Formula, Symmetry, System, Method, Remark, Result, experimental value
Ti3S2Se2Te2, P3m1, -, HISS, -, calculated energy band gap 0.00 eV, -
AuCu5As2, I4/mmm, -, PBEsol, -, harmonic average of the effective mass of holes over crystal directions 0.543 mₑ; largest normal-mode wavenumber at the simulation cell's Brillouin-zone center 344.1 cm^-1, -
IrTiGe, P63/mmc, -, PET-OMAD-S (machine-learned potential), -, C44 15.95 GPa; Hill-averaged Poisson ratio 0.405; polycrystalline P-wave velocity 4.534 km s⁻¹; aggregate shear-wave velocity V_S 1.815 km s⁻¹; Debye temperature from elastic constants 250.7 K, "IrTiGe (Pnma): Debye temperature 399 K (polycrystal, calorimetric, T^3 term of low-temperature specific heat)"
V2AsC, P63/mmc, -, r2SCAN, -, electronic DOS in a window of about ±0.2 eV centered on the Fermi energy 0.549 states/eV per atom, -
WC-type NbN, P-6m2, -3% uniaxial strain along [11-20], PBEsol, -, mean atomic volume 10.5 A^3/atom, unstrained NbN (P-6m2): volume 10.44 Å³/atom (diffraction)
SnCaTe2, P4/mmm, -, r2SCAN0, -, calculated smallest direct gap 1.281 eV, -
ZrTeSe2S2, P-1, -, PET-MAD-S 1.6+D3(BJ) (machine-learned potential), without LO-TO splitting, ω_max(Γ) 296 cm^-1, -
MgRaAsH, P3m1, -, HSE06, -, calculated smallest direct gap 2.836 eV; harmonic average of the effective mass of holes over crystal directions 0.783 mₑ, -
ZnBe3Se4, Amm2, -, PBEsol, without LO-TO splitting, ω_max(Γ) 559 cm^-1, -
La2AgIn3, P3m1, at 1.5 GPa, HISS, -, mean atomic volume 27.1 A^3/atom, -
ZnAl2GeN4, Pm, -, PBEsol, -, lowest optical-branch frequency at the BZ center (negative for an imaginary mode) 136.3 cm^-1; mean electronic dielectric constant ε_∞ 5.383; isotropically averaged refractive index n(λ → ∞) 2.320, -
Sn2W, I4/mcm, -, rSCAN, -, formation energy per atom 0.25 eV per atom, -